Calculated properties

## H interstitial near the interface between HfO2/SiO2 and Si0.75Ge0.25(001) strained to Si, 0.6 Å into the Si0.75Ge0.25 from interface 1, the upper (001) face of Si0.75Ge0.25 against SiO2, bonded to 2 Si at charge +1, bonded to 1 Si at charge -1
TASK results
remark: one site in one model; a metastable level in HSE06; the same calculation in HSE06 missed its lab check
transition level above valence band of Si0.75Ge0.25 (+1/0): 0.53 eV

## CoPtO2 delafossite
RPBE results
lattice constant a: 2.8807 Å
lattice constant c: 18.0093 Å
experiment: a = 2.82, c = 17.8 Å (delafossite)

## SiO2, Si primary knock-on atom (PKA), α-quartz phase, one run, 35.7 eV primary knock-on atom with 4 bonds to O, 180 atoms, T = 0 K, initial velocity along [-0.06 -0.94 1 0.29] at 48° to one of its bond vectors, aimed 1.2 Å off the O atom 1.1 Å ahead
r2SCAN molecular dynamics results
potential energy over the perfect crystal's (at 37.63 fs): 24.42 eV
potential energy over the perfect crystal's (at 55.69 fs): 26.43 eV
potential energy over the perfect crystal's (at 81.59 fs): 26.88 eV
potential energy over the perfect crystal's (at 122.85 fs): 27.12 eV
potential energy over the perfect crystal's (at 186.17 fs): 24.41 eV
potential energy over the perfect crystal's (at 275.55 fs): 20.70 eV

## isolated Sn adatom at the A step of stepped Ag(111) (square microfacet)
transition-state theory on RPBE with r2SCAN+rVV10's prefactor results
remark: the same calculation in r2SCAN+rVV10 missed its lab check on barriers
rate per path of hopping along the step's foot (25 °C): 5e+07 s⁻¹
rate per path of hopping along the step's foot (100 °C): 4.3e+08 s⁻¹
rate per path of hopping along the step's foot (250 °C): 4.9e+09 s⁻¹
rate per path of hopping along the step's foot (400 °C): 1.9e+10 s⁻¹

## monoclinic HfO2, Sc-Lu pair (Sc_Hf–Lu_Hf), q = -1, S = 1/2, approximately C1 symmetry
PBEsol on HSE06 geometries results
remark: this charge is never the stable one
net spin on all the Hf atoms: -0.03 electrons
net spin on all the Lu atoms: 0.01 electrons
net spin on all the O atoms: 1.03 electrons
net spin on all the Sc atoms: -0.01 electrons

## Ta2C in P-3m1, interstitial Cl, another low site, Cl takes a site of C and pushes that atom out, Cl next to 6 Ta and 1 C, host C displaced off the lattice sites, 0.22 Å from the nearest ideal C site
r2SCAN+rVV10 on rescaled r2SCAN geometries results
remark: not checked against measurements; the lowest interstitial has a host atom off its site, which may take a high barrier to reach
relative energy (above r2SCAN's most stable site, which has Cl next to 6 Ta, host C displaced off the lattice sites; without zero-point energy): 0.13 eV

## second transition state in the aqueous cleavage of the Si-C bond of SiF3-CF3 (a cluster model of a low-k film, as made or after a plasma) by F⁻, 3 further explicit waters, etchant at 1 mol/L, associative path; at this point: Si-O forms
B3LYP-D4/C-PCM results
Si-C distance (bond to the leaving group): 1.976 Å
magnitude of the imaginary frequency: 74 cm-1
Si-O distance (forming bond): 3.131 Å
angle between the forming bond and the bond to the leaving group: 93 degrees

## dissociation equilibrium [Bi(C4H5O6)(H2O)7]²⁺ ⇄ H⁺ + [Bi(C4H4O6)(H2O)5]⁺ + 2 H2O in aqueous medium, ligand, in any protonation state: L-tartrate
PBE0-D3(BJ)/SMD//B3LYP-D4 with 12 explicit outer waters results
remark: the same calculation in ωB97M-V/SMD missed its lab check; the method's mean absolute error on like measurements is 2.2 log units
pKa at 25 °C: -3.5

## θ-Al2O3, Sn interstitial (Sn_i), in the lowest-energy configuration along its migration path
PBEsol results
remark: a rival form or path lies close; not checked against measurements
relaxation volume (charge 0): 26.9 Å³

## zircon (ZrSiO4), vacancy-F pair (Va_Si–F_O), charge-state-specific ground-state geometry
HSE06 results
remark: not checked against measurements
change in formation energy at a hydrostatic volume change of -1.5% (charge -3, Fermi level at the valence band top): 199 meV
change in formation energy at a hydrostatic volume change of +1.5% (charge -3, Fermi level at the valence band top): -230 meV
change in formation energy at -2% biaxial strain in the (001) plane (charge -3, Fermi level at the valence band top): 199 meV
change in formation energy at +2% biaxial strain in the (001) plane (charge -3, Fermi level at the valence band top): -316 meV
change in formation energy at -1% strain under uniaxial stress along [100] in the most favourable orientation (charge -3, Fermi level at the valence band top): 38 meV
change in formation energy at +1% strain under uniaxial stress along [100] in the most favourable orientation (charge -3, Fermi level at the valence band top): -79 meV

## substitutional chlorine impurity (Cl_O) in low-density (5.53 g cm⁻³) amorphous InGaZnO4, O site, original bond lengths 1.85 Å (Ga), 1.93 Å (Zn), 2.14 Å (In)
r2SCAN results
remark: a learned potential made the glass; not checked against measurements; one site in one model; one of its charges may have a lower form; the ion has left its site, so it's more like an interstitial near a neutral vacancy; includes a lasting rearrangement of the glass
transition level below conduction band (+1/-1): -0.58 eV

## Ge3N4 in #176, structure type β-Si3N4, shear loading on (0001) parallel to [-12-10], other σij = 0
RPBE results
remark: the same calculation in r2SCAN missed its lab check
ideal shear strength (first peak of the true stress): 13.5 GPa

## H/Ge(110) surface, H-covered everywhere but the reaction site, reaction PCl3(g) → PCl2* + Cl* (dissociative adsorption) at two bonded surface atoms (bare Ge and bare Ge), 1.36 nm² supercell
rev-vdW-DF2//r2SCAN+rVV10 results
remark: r2SCAN+rVV10 missed its lab check on barriers; a lower path may exist
activation barrier (from the adsorbed state): 0.35 eV
transition-state energy (relative to the separated reactants): -0.06 eV
reverse barrier: 1.81 eV
overall barrier (largest rise from any state to a later one): 0.35 eV

## vitreous LaAlO3, one Ar atom, energetically preferred site in one glass model, centered 2.21 Å from the nearest atom of the unperturbed network, closest approach Ar–O at 2.76 Å
r2SCAN on r2SCAN+rVV10 geometries results
remark: not checked against measurements; a learned potential made the glass; bonds of the glass change
solution energy (from the free gas, negative if bound): 1.40 eV

## amorphous 3:2:1 indium-gallium-zinc oxide, In atom (bonded to 6 O; 3.56 Å from the defect) at interstitial H (charge +1; as a hydroxyl; nearest metals In at 2.4 Å, In at 2.6 Å, Ga at 3.0 Å, In at 3.1 Å and In at 3.3 Å)
HSE06 on r2SCAN geometries results
remark: such values missed their lab check, which had only other elements; a learned potential made the glass
quadrupole coupling C_Q of ¹¹⁵In: -218 MHz

## cubic diamond (C), Be–vacancy pair (Va_C–Be_C), charge +1, spin 1/2, about Cs symmetry, nucleus: C with 3 C at 1.50 to 1.51 Å, 4.1 Å from the atom with the most spin
HSE06 results
remark: may not be the lowest state of this charge
isotropic ¹³C hyperfine coupling a: 67.7 MHz
axial ¹³C hyperfine coupling b (A∥ = a + 2b): 26.9 MHz
net spin on the atom (in its Voronoi cell): 0.245 electrons
net s spin on the atom (in its PAW sphere): 0.014 electrons
net p spin on the atom (in its PAW sphere): 0.147 electrons

## atomic O on the Sc-terminated ScSi(010) surface, axes c < a < b, 1.7 O atoms/nm², most stable site
rev-vdW-DF2 results
vibrational frequency of O in the fixed host (lowest of three modes): 180 cm⁻¹
vibrational frequency of O in the fixed host (middle of three modes): 421 cm⁻¹
vibrational frequency of O in the fixed host (highest of three modes): 492 cm⁻¹

## vapour-phase abstraction Al(CH3CH(CH3)O)(CH3)2 + NH2 → Al(CH3CH(CH2)O)(CH3)2 + NH3
transition-state theory with Eckart tunneling on PBE0-D3(BJ)//ωB97X-D3(BJ) results
remark: overstated, as the saddle lies below the reactants
log10 of the rate constant in cm³ molecule⁻¹ s⁻¹ (100 °C, high-pressure limit): -9.2
log10 of the rate constant in cm³ molecule⁻¹ s⁻¹ (200 °C, high-pressure limit): -9.2
log10 of the rate constant in cm³ molecule⁻¹ s⁻¹ (300 °C, high-pressure limit): -9.4
log10 of the rate constant in cm³ molecule⁻¹ s⁻¹ (400 °C, high-pressure limit): -9.8

## amorphous In-Ga-O with In:Ga = 1:2, O atom (bonded to 3 In and 1 Ga; 3.56 Å from the defect) at interstitial H (charge -1; as H on metal; nearest metals Ga at 1.7 Å, In at 2.1 Å, Ga at 2.5 Å, Ga at 3.1 Å and Ga at 3.4 Å)
r2SCAN results
remark: such values missed their lab check; a learned potential made the glass; usually not the lowest form at this charge
quadrupole coupling C_Q of ¹⁷O: -2.26 MHz
field-gradient asymmetry η: 0.65

## amorphous Ga-Zn oxide (Ga:Zn = 2:1), Zn atom (bonded to 4 O; 3.03 Å from the defect) at an O vacancy (charge +2; the missing O was bonded to 3 Ga and 1 Zn; nearest metals Ga at 2.4 Å, Ga at 2.4 Å, Ga at 2.5 Å, Zn at 2.7 Å and Zn at 3.0 Å)
LAK on r2SCAN geometries results
remark: such values missed their lab check; a learned potential made the glass; includes a lasting rearrangement of the glass
quadrupole coupling C_Q of ⁶⁷Zn: 20.0 MHz

## H-passivated Si(001)-2×1, neutral In atom on Si's site, cell area 2.36 nm²
r2SCAN+rVV10 results
change in the cell's outward dipole (with In in the top atomic layer, from the slab with In in the ninth atomic layer): -0.26 e Å
change in the cell's outward dipole (with In in the second atomic layer, from the slab with In in the ninth atomic layer): -0.20 e Å
change in the cell's outward dipole (with In in the third atomic layer (between the dimer rows), from the slab with In in the ninth atomic layer): -0.19 e Å
change in the cell's outward dipole (with In in the third atomic layer (under a dimer row), from the slab with In in the ninth atomic layer): -0.24 e Å
change in the cell's outward dipole (with In in the fourth atomic layer (between the dimer rows), from the slab with In in the ninth atomic layer): -0.07 e Å
change in the cell's outward dipole (with In in the fourth atomic layer (under a dimer row), from the slab with In in the ninth atomic layer): -0.16 e Å

## Cl-terminated Si(111), reaction PH3(g) + Cl* → PH2* + HCl(g) (exchange with a surface group; the two bonds swap partners) at a surface Si atom, cell area 1.15 nm²
r2SCAN+rVV10 results
remark: its k-points omit Γ, so the gap may be too wide
highest occupied level of the slab (before the step, relative to vacuum): -6.01 eV
lowest unoccupied level of the slab (before the step, relative to vacuum): -4.82 eV
highest occupied level of the slab (after the step, with any gaseous product gone, relative to vacuum): -5.88 eV
lowest unoccupied level of the slab (after the step, with any gaseous product gone, relative to vacuum): -4.69 eV

## ferroelectric LiNbO3 in R3c, vanadium (V, which isn't a vacancy) on Nb's site
HSE06 results
remark: less sure for a partly filled d or f shell; the carriers may be the host's own; a charge may not be stable; the host's gap is unsure; this method missed its lab check
transition level above valence band (+2/0): 1.43 eV
transition level below conduction band (+2/0): 3.70 eV

## gaseous RuH(iPr-amd)(CO)2, name: dicarbonyl(N,N'-diisopropylacetamidinato)hydridoruthenium
binary-encounter-Bethe (BEB) theory on G0W0 levels//ωB97X-D3(BJ) results
remark: not checked against measurements
electron-impact ionization rate coefficient (Maxwellian electrons, kT = 2 eV): 1.3e-15 m³/s
electron-impact ionization rate coefficient (Maxwellian electrons, kT = 3 eV): 9.1e-15 m³/s
electron-impact ionization rate coefficient (Maxwellian electrons, kT = 5 eV): 5.5e-14 m³/s
electron-impact ionization rate coefficient (Maxwellian electrons, kT = 10 eV): 2.8e-13 m³/s